formula  space group  system  experiment  theory  remark  formation energy from the elements [eV/atom]
TiSi3C4  P3m1  -  -  PET-OMAD-S (machine-learned potential)  -  -0.16
Sr3ZrTi2O9  Cmmm  -  -  RPBE  -  -3.14
TaMoS4  Pmmn  -  -  PET-OMat-S (machine-learned potential)  doubtful: it includes the strain energy of another functional's geometry  -0.94
AlIn$_2$PAs$_2$  Imm2, no. 44  -  -  GGA-PBEsol  -  -0.28
LuLa$_3$Te$_{12}$  -  two-dimensional crystal  -  GGA-PBE  -  -1.01
InGaO$_3$  R-3, no. 148  -  -  SevenNet-l3i5 (machine-learned potential)  -  -1.67
MoCoB  P-62m  -  -  GGA-PBEsol  -  -0.42
Al$_3$In$_3$As$_5$P  Cm, no. 8  -  -  r²SCAN  -  -0.50
Mo$_2$Nb  P-3m1, no. 164  -  -  r²SCAN  -  -0.09
BiSbTe$_3$  C2/m, no. 12  -  -  r²SCAN+D4  doubtful: it includes the strain energy of another functional's geometry  -0.19
Al$_2$InYO$_6$  R32, no. 155  -  -  GGA-PBE  -  -2.72
Bi4Sb4SeSTe10  P1  -  -  GGA-PBE  doubtful: it includes the strain energy of another functional's geometry  -0.15
ZrSiO4  I-4m2  -  ZrSiO4 (I41/amd): formation enthalpy -2024 kJ/mol (298 K, NIST-JANAF thermochemical tables)  SevenNet-0 (machine-learned potential)  -  -2.78
Ce2ZrO6  P-3m1  -  -  SevenNet-l3i5 (machine-learned potential)  -  -3.38
HfSnS2Se2  Pm  -  -  PET-OMAD-S+D3(BJ) (machine-learned potential)  -  -0.94
ordered In$_{0.75}$Ga$_{0.25}$Se  Pm, no. 6  -  -  PET-OMat-S+D3(BJ) (machine-learned potential)  -  -0.49